DFT results

Fe6CoGe (R-3m), neutral Ge-on-Co antisite, 32-atom cell | r²SCAN | density of states within about 0.4 eV of the Fermi energy: 0.597 states/eV per atom | spin polarisation in the vicinity of the Fermi level: -42.30 % | maximum spin magnetic moment on a single atom: 2.934 μ_B
Ca8SrSb6 (R-3), Sn-for-Sb substitution (Sn_Sb), 1 in 12 | AM05 (remark: doubtful: it includes the strain energy of another functional's geometry) | substitution energy E_sub: 1.6 eV
SnPdPtRh (Pmmm), neutral vacant Sn site (Va_Sn), 32-atom cell | r²SCAN | density of states within about 0.4 eV of the Fermi energy: 0.849 states/eV per atom
NiPd3(0001) surface (P63/mmc), 8.8 Å film | DFT-LDA | density of states within about 0.2 eV of the Fermi energy: 2.107 states/eV per atom | spin polarisation in the vicinity of the Fermi level: -61.31 % | maximum spin magnetic moment on a single atom: 0.898 μ_B
AlGaIn4P6 (P3m1), neutral vacant P site (Va_P) (site 4 of 6), 48-atom cell, from the pure elements | r²SCAN | E_f: 3.5 eV
ZrNbCN (P3m1), neutral N interstitial, 36-atom cell | rev-vdW-DF2 | density of states within about 0.4 eV of the Fermi energy: 0.251 states/eV per atom
Bi4Sb2SeTe8 (Cm), sheet, 1 layer | sX-LDA | theoretical smallest direct gap: 1.242 eV
AlPtCa, (100)-oriented film, about 7 Å thick | GGA-PBEsol | density of states within about 0.2 eV of the Fermi energy: 0.698 states/eV per atom
TaCuAg2Te4 (P-42m) | GGA-PBEsol | cell volume per atom: 29 Å^3/atom
ScO2(0 1 0) surface (C2/m), 6.7 Å film | r²SCAN | surface energy γ: 1.5 J/m²
In5AlN2As4 (P3m1), Sn substituting for As (site 1 of 4), 1 in 12 | HSE | density of states within about 0.4 eV of the Fermi energy: 0.102 states/eV per atom
AlPt2CaSi (P4/nmm), neutral interstitial C (C_i), 30-atom cell | SOGGA | density of states within about 0.4 eV of the Fermi energy: 0.400 states/eV per atom
InS (Pnnm), Ni substituting for S, 1 in 16 | HSE | theoretical widest gap in the density of states around E_F: 1.970 eV | theoretical HOMO-LUMO energy gap ΔE_HL: 1.970 eV; vs expt.: undoped InS (orthorhombic, Pnnm): band gap 2.11 eV (single crystal, 10 K, optical absorption)
CuAu2Y3Mg3(10-10) surface (P-62m), 6.5 Å film | WC (remark: doubtful: it includes the strain energy of another functional's geometry) | surface energy γ: 1.5 J/m²
Ni3YSi2 (P63/mmc), neutral vacant Y site (Va_Y), 36-atom cell | GGA-PBEsol | density of states within about 0.4 eV of the Fermi energy: 0.582 states/eV per atom
BiAg6Mg (P-6m2), neutral antisite Bi on the Ag sublattice (Bi_Ag) (site 2 of 2), 24-atom cell | HSEsol | density of states within about 0.4 eV of the Fermi energy: 0.264 states/eV per atom